Computed values

Fe3 Pd5 [P4/mmm, No. 123] by EAM (force field) -> volume 13.7 Å³ per atom
Li1 Na1 S4 Ta2 [P3̄m1, No. 164] by SevenNet-0 (machine-learned potential) -> volume 17.0 Å³ per atom
Sb2 Te5 [C2/m, No. 12] by r²SCAN+D3(BJ) -> volume 38.7 Å³ per atom
Nb1 O5 Ta1 [P2₁/m, No. 11] by SevenNet-l3i5 (machine-learned potential) -> volume 14.4 Å³ per atom
Be1 S5 Zn4 [R3m, No. 160] by GGA-PBEsol -> volume 18.2 Å³ per atom
Co2 Cu1 Ni1 P2 [P4̄m2, No. 115] by PET-OMat-S (machine-learned potential) -> volume 11.2 Å³ per atom
N5 Nb2 V2 [Cm, No. 8] by PET-MAD-S 1.6 (machine-learned potential) -> volume 10.3 Å³ per atom
Mg3BN3 [P63/m] by HSE -> volume 10.0 Å³ per atom; vs experiment: Mg3BN3 (P63/mmc): volume 12.46 Å³/atom (diffraction)